PtRh2O4 (space group P2/m) by r²SCAN → calculated density 9.77 g/cc, ΔE vs. competing phases 124 meV/atom, energy of cohesion 4.68 eV atom⁻¹, total density of states (TDOS) at EF 0.37 per eV per atom
Ca3OsO6 (space group P21/c) by r²SCAN → maximum spin polarization of the current over all directions 0.0 %, largest altermagnetic band splitting 0.00 eV, mean altermagnetic band splitting 0.000 eV, energy of the lowest non-altermagnetic order relative to the lowest altermagnetic order -33.6 meV per magnetic atom
CaBe(CO3)2 (space group C2, No. 5) by r²SCAN → calculated density 2.22 g/cc, energy of cohesion 6.03 eV atom⁻¹
CsSbF6 (space group R3m, No. 160) by PBE → atomic volume 37.8 Å^3/atom [observed: CsSbF6 (R-3): volume = 18.62 Å³/atom (diffraction)]
LiMnO2 (space group P-1, No. 2) by r²SCAN+U+rVV10 → calculated density 3.77 g/cc, ΔE vs. competing phases 106 meV/atom [observed: LiMnO2 (orthorhombic, Pmmn): density = 4.2 g/cm³]
K2LiInSb2 (space group P-4m2, No. 115) by PBE → ΔEf -0.51 eV atom⁻¹
GaAlP2 (space group I-42d) by r²SCANh → ΔEf -0.66 eV atom⁻¹
RbZn2P3 (space group Imm2) by r²SCAN → ΔEf -0.23 eV atom⁻¹